{"compound": "Heusler Ni₂FeAl", "method": "DFT-r2SCAN", "ρ [g/cm^3]": 7.17, "energy relative to the most stable decomposition products [meV atom⁻¹]": 48, "cohesive energy per atom [eV per atom]": 4.74, "total DOS at the Fermi energy [per eV per atom]": 0.96}
{"compound": "orthorhombic Mg₂ZnSeS₂", "space_group": "Cmc2₁, no. 36", "method": "DFT-r2SCAN", "magnetic moment per atom [Bohr magnetons per atom]": 0.00}
{"compound": "Zn4Se3S", "space_group": "R3m", "method": "DFT-HSE06", "calculated electronic band gap [eV]": 2.48}
{"compound": "tetragonal KNa₂Mg₂H₇", "space_group": "I4/mmm, no. 139", "method": "DFT-HSE06", "calculated direct gap Eg^dir [eV]": 4.87}
{"compound": "perovskite cesium calcium hydride", "space_group": "Pm3̄m, no. 221", "method": "r2SCANh", "magnetic moment per atom [Bohr magnetons per atom]": 0.00}
{"compound": "tetragonal MgCdZn₂S₄", "space_group": "I4̄2m, no. 121", "method": "DFT-r2SCAN", "bulk modulus [GPa]": 68}
{"compound": "tetragonal PrCo₂B₂", "space_group": "I4/mmm, no. 139", "method": "DFT-r2SCAN", "ΔHf [eV per atom]": -0.44}
{"compound": "rhombohedral NaSbSe₂", "space_group": "R3̄m, no. 166", "method": "DFT-HSE06", "calculated direct gap Eg^dir [eV]": 1.41, "experiment": "NaSbSe2 (Fm-3m): band gap 1.3 eV (298 K, approximate)"}
{"compound": "orthorhombic Co₃In₂Ge₂(010) slab", "space_group": "Immm, no. 71", "method": "DFT-r2SCAN", "WF [eV]": 4.43}
{"compound": "orthorhombic V₁₂FeGa₃", "space_group": "Pmmm, no. 47", "method": "r2SCAN+DMFT at 600 K with a fixed double counting, paramagnetic", "DMFT gap in the paramagnetic phase [eV]": 0.0, "DMFT mass enhancement": 1.29, "γ_DMFT per f.u. [mJ/(mol K²)]": 54.8, "maximum DMFT instantaneous local moment √⟨m_z²⟩ [Bohr magnetons]": 1.87, "maximum single-axis long-lived local moment of the paramagnetic phase from DMFT [Bohr magnetons]": 0.28}
{"compound": "2H-molybdenum diselenide", "method": "HSE06, with r2SCAN's spin-orbit correction", "calculated cell absorber Eg [eV]": 1.38, "experiment": "band gap 1.1 eV (n-type)"}
{"compound": "Co2Si-type distrontium germanide", "method": "the Wannier-Mott model (on r2SCAN's masses and permittivity)", "remark": "by the Wannier-Mott model", "calculated exciton binding energy Eb accounted for in the optical band gap [eV]": 0.01}
{"compound": "monoclinic cyanuric chloride(310) slab", "space_group": "C2/c, no. 15", "method": "r2SCAN+D4", "surface energy [J/m^2]": 0.14}
{"compound": "geikielite (MgTiO3)", "space_group": "R-3", "method": "DFT-r2SCAN", "modulus of elasticity in shear [GPa]": 95, "Young modulus [GPa]": 242}
{"compound": "cubic Co₂MnGe", "space_group": "Fm3̄m, no. 225", "method": "DFT-r2SCAN", "ΔHf [eV per atom]": -0.27, "experiment": "formation enthalpy -126.4 kJ/mol (powder, 298 K, high-temperature direct synthesis calorimetry)"}
{"compound": "orthorhombic TiMoB₂", "space_group": "Amm2, no. 38", "method": "DFT-r2SCAN", "modulus of elasticity in shear [GPa]": 226.1, "Young modulus [GPa]": 533}
{"compound": "monoclinic Ra₂CoNi₄Si₄", "space_group": "C2/m, no. 12", "method": "DFT-r2SCAN", "remark": "the magnetic order is undecided", "largest site-resolved magnetic moment [Bohr magnetons]": 0.66, "magnetization [T]": 0.03, "absolute DOS spin polarization at EF [%]": 17, "magnetic energy difference ΔE = E_other − EFM (lowest-energy other order) [meV per magnetic atom]": -2}
{"compound": "tetragonal YAu₂", "space_group": "I4/mmm, no. 139", "method": "DFT-r2SCAN", "ρ [g/cm^3]": 12.81, "energy relative to the most stable decomposition products [meV atom⁻¹]": -68, "cohesive energy per atom [eV per atom]": 4.56, "total DOS at the Fermi energy [per eV per atom]": 0.35}
{"compound": "monoclinic MnNbOF₅·4H₂O(102̄) slab", "space_group": "P2₁, no. 4", "method": "r2SCAN+U+rVV10", "surface energy [J/m^2]": 0.44}
{"compound": "monoclinic zinc diarsenide", "method": "DFT-r2SCAN", "magnetic moment per atom [Bohr magnetons per atom]": 0.00}
{"compound": "monoclinic CuCdGaS₃", "space_group": "Cm, no. 8", "method": "r2SCAN+rVV10", "modulus of elasticity in shear [GPa]": 27, "Young modulus [GPa]": 72}
{"compound": "orthorhombic C₄N₄Te(112) slab", "space_group": "P2₁2₁2₁, no. 19", "method": "r2SCAN+rVV10", "surface energy [J/m^2]": 0.22}
{"compound": "ThCo2Sn2", "space_group": "P4/nmm", "method": "DFT-r2SCAN", "cell volume per atom [Å³ per atom]": 19.9}
{"compound": "trigonal Fe₂Co₃Si", "space_group": "P3̄m1, no. 164", "system": "double counting: fixed, bands: pbesol, kelvin: 600", "method": "PBEsol+DMFT at 600 K with a fixed double counting", "magnetic-ion contribution to the states at the poorer edge of the DMFT gap (0 if there is no gap or a wide band sets it) [%]": 0.00}
{"compound": "monoclinic Cs₂BeO₂", "space_group": "P2₁/c, no. 14", "method": "diffusion Monte Carlo on cohesion (with LDA's fixed nodes, against r2SCAN)", "change in cohesive energy on going from DFT to diffusion QMC [eV per atom]": -0.08}
{"compound": "monoclinic ScV₃O₉", "space_group": "C2/c, no. 15", "method": "r2SCAN+U", "magnetic moment per atom [Bohr magnetons per atom]": 0.00}
{"compound": "monoclinic Fe₁₃Co₂(001) slab", "space_group": "C2/m, no. 12", "method": "DFT-r2SCAN", "surface energy [J/m^2]": 2.46}
{"compound": "Mn4Fe2Ga3", "space_group": "I4/mmm", "method": "DFT-r2SCAN", "ΔHf [eV per atom]": -0.12}
{"compound": "tetragonal Fe₇Ni₅", "space_group": "P4/mmm, no. 123", "method": "DFT-r2SCAN", "bulk modulus [GPa]": 188}
{"compound": "pyrite-type PtBi2", "space_group": "Pa-3", "system": "(111) surface", "method": "DFT-r2SCAN", "surface energy [J/m^2]": 0.71}
{"compound": "Mo2Mn3Si", "space_group": "P63/mmc", "system": "(11-20) surface", "method": "DFT-r2SCAN", "surface energy [J/m^2]": 2.16}
{"compound": "orthorhombic BaCaZr₂O₆", "space_group": "Imm2, no. 44", "method": "DFT-HSE06", "calculated direct gap Eg^dir [eV]": 5.31}